(100)-oriented orthorhombic Mn$_{2}$Ir surface (Cmmm, no. 65) by r2SCAN meta-GGA -> vacuum work function 4.55 eV
zinc orthosilicate-II by r2SCAN meta-GGA -> volume 11.3 Å^3/atom; vs lab value: Zn2SiO4 (R-3): volume = 12.46 Å³/atom (diffraction)
B2 ScCu (Pm$\bar{3}$m, no. 221) by r2SCAN meta-GGA -> magnetic moment per atom 0.00 μ_B/atom
trigonal MoTeSe (P$\bar{3}$m1, no. 164) by G0W0 with spin-orbit coupling -> calculated VBM–CBM gap 0.86 eV
(110)-oriented cubic Ba$_{2}$CaTeO$_{6}$ surface (Fm$\bar{3}$m, no. 225) by r2SCAN meta-GGA -> surface energy 1.24 J/m^2
rhombohedral lead metastannate (PbSnO$_{3}$) (R$\bar{3}$, no. 148) by strained cells' levels (r2SCAN, without spin-orbit coupling) -> deformation potential constant E$_{1}$ for electrons 1.8 eV
orthorhombic yttrium orthoscandate (YScO$_{3}$) (Pnma, no. 62) by r2SCAN+rVV10 -> D$_{calc}$ 4.97 g/cm^3, E$_{hull}$ (compound itself excluded from the hull) 3 meV/atom, E$_{coh}$ 7.34 eV per atom; vs lab value: density = 4.931 g/cm³ (perovskite, from unit-cell volume)
(10$\bar{1}$4)-oriented rhombohedral ScTiNi$_{2}$Sn$_{2}$ surface (R3m, no. 160), no spin by r2SCAN meta-GGA -> surface energy 1.63 J/m^2